Calculated properties

Bi<sub>2</sub>SO<sub>6</sub> (Ccce, #68) | r2SCAN meta-GGA | density 7.571 g/cm³ | mean distance to the nearest neighbour 1.852 Å | lattice constant a 5.750 Å | lattice constant b 14.44 Å | lattice constant c 5.771 Å | mean distance from S to its 4 nearest neighbours 1.483 Å
ordered In<sub>0.8</sub>Ga<sub>0.2</sub>As (I-4, #82) | MACE-MPA-0 (machine-learned potential) | formation energy -0.3 eV/atom
ordered Si<sub>0.5</sub>Sn<sub>0.5</sub> (P6<sub>3</sub>mc, #186), (0001) plane strained biaxially by +1% | HSE06 hybrid DFT (remark: without LO-TO splitting) | highest zone-center phonon frequency 356 cm-1
Cd<sub>2</sub>Ni<sub>3</sub>Si (R-3m, #166) | DFT-LDA | density of states within about 0.2 eV of the Fermi level 0.405 states/eV per atom
W<sub>2</sub>IrCu (Cmmm, #65) | r2SCAN meta-GGA | density of states within about 0.2 eV of the Fermi level 0.577 states/eV per atom | Drude plasma energy (mean over directions) 6.016 eV | resistivity times mean free path, ρλ (mean over directions) 8.914 10⁻¹⁶ Ω m²
Li<sub>2</sub>GeSe<sub>3</sub> (Imm2, #44), (001) plane strained biaxially by +1% | rSCAN | volume 24 Å³/atom
Li<sub>5</sub>AgH<sub>4</sub>At<sub>2</sub> (C222, #21) | r²SCAN+D3(BJ)-ATM | volume 16 Å³/atom
MgAgBr<sub>3</sub> (R-3, #148) | PET-MAD-S 1.6 (machine-learned potential) | formation energy -1.3 eV/atom
SrBe<sub>2</sub>P<sub>2</sub> (I4/mmm, #139) | TM | volume 16 Å³/atom
ordered Sr<sub>0.5</sub>Ca<sub>0.5</sub>BiF<sub>5</sub> (C2, #5) | SOGGA | volume 14 Å³/atom
Sc<sub>3</sub>Ru<sub>2</sub>Cu (P4/mmm, #123) | OFR2 (remark: doubtful: it includes the strain energy of another functional's geometry) | formation energy -0.5 eV/atom
Sn2Si (P-3m1) | HSE06 hybrid DFT | theoretical band gap 0.0 eV
SrInN (P4/nmm, #129) | HSE12s | density of states within about 0.2 eV of the Fermi level 0.133 states/eV per atom | shear modulus (Hill average) 38.91 GPa | Young's modulus (Hill average) 97.61 GPa | elastic constant C11 99.96 GPa | elastic constant C12 44.89 GPa | elastic constant C13 38.28 GPa
Ti3GeN4O2 (P1) | r2SCAN meta-GGA | formation energy -1.7 eV/atom
MgAu<sub>2</sub>Se<sub>4</sub> (I4<sub>1</sub>/a, #88) | HSE06 hybrid DFT | volume 22 Å³/atom
marcasite-type RuTe<sub>2</sub> | HSE06 hybrid DFT | theoretical band gap 1.2 eV; vs measured: RuTe2 (Pa-3): band gap 0.39 eV (single crystal, optical absorption)
BaScSe2 (R-3m) | DFT-LDA | density of states within about 0.2 eV of the Fermi level 0.470 states/eV per atom | mean Fermi velocity 5.087 10⁵ m/s
GdSbO<sub>4</sub> (P2/c, #13) | GGA-PBEsol | density 7.427 g/cm³ | mean distance to the nearest neighbour 2.020 Å | lattice constant a 5.199 Å | lattice constant b 5.541 Å | lattice constant c 5.372 Å | β of the conventional cell 97.66 °
Sr<sub>2</sub>Ca<sub>2</sub>Bi<sub>2</sub>S (I4/mmm, #139) | r2SCAN meta-GGA | mean electron effective mass 0.27 m_e
gamma′-TiCo<sub>3</sub>, (110) plane strained biaxially by -1.2% | MS-B86bl (remark: doubtful) | density of states within about 0.2 eV of the Fermi level 0.832 states/eV per atom | mean Fermi velocity 2.778 10⁵ m/s | spin polarisation near the Fermi level -91.30 % | largest spin moment on one atom 1.265 μB | energy relative to the unstrained cell 4.054 meV/atom | mean in-plane stress, positive in tension -4.458 GPa
Ga<sub>4</sub>NAs<sub>2</sub>Sb (I-42m, #121) | mBJ | theoretical smallest direct gap 0.989 eV
GePb<sub>2</sub>Te<sub>3</sub> (P-3m1, #164), external pressure of 4 GPa | HSE06 hybrid DFT | theoretical band gap 0.8 eV
NaMoTl<sub>2</sub>F<sub>6</sub> (Fm-3m, #225), +2% biaxial (111) strain at constant perpendicular cell length | r2SCAN meta-GGA (remark: without LO-TO splitting) | highest zone-center phonon frequency 514 cm-1
InSbSnS (R3m, #160) | PET-OMat-S (machine-learned potential) | bulk modulus 26 GPa
CaYCdAg (F-43m, #216) | GGA-PBEsol | lowest optical phonon at the zone centre (negative if imaginary) 64.83 cm⁻¹ | electron-phonon coupling constant λ 0.343 | electrons' mean free path at 300 K 6.630 nm
Mn<sub>2</sub>PtSn (F-43m, #216) | r2SCAN meta-GGA (remark: not the ground state) | theoretical band gap 0.0 eV
BiSbO<sub>4</sub> (I4<sub>1</sub>/a, #88) | r2SCAN meta-GGA | density 8.019 g/cm³ | mean distance to the nearest neighbour 1.986 Å | lattice constant a 5.334 Å | lattice constant c 11.49 Å | mean distance from Sb to its 4 nearest neighbours 1.900 Å
Zr3Ti3SiAs2 (P-62m) | rSCAN | density of states within about 0.2 eV of the Fermi level 0.376 states/eV per atom
ordered Hf<sub>0.5</sub>Zr<sub>2.5</sub>Rh<sub>2</sub>Cu (I4mm, #107) | PET-OMat-S (machine-learned potential) | volume 18 Å³/atom
AlPOS3 (P1) | GGA-PBEsol | bulk modulus 26 GPa
SnTeS4 (C2/m) | HSE06+D3 | mean distance from the Sn site to its 6 nearest neighbours 2.567 Å
In<sub>2</sub>B<sub>5</sub>P<sub>3</sub>As<sub>4</sub> (R3m, #160) | GGA-PBEsol | density 5.114 g/cm³ | mean distance to the nearest neighbour 2.157 Å | lattice constant a 3.300 Å | lattice constant c 69.86 Å | mean distance from the B site to its 4 nearest neighbours 2.020 Å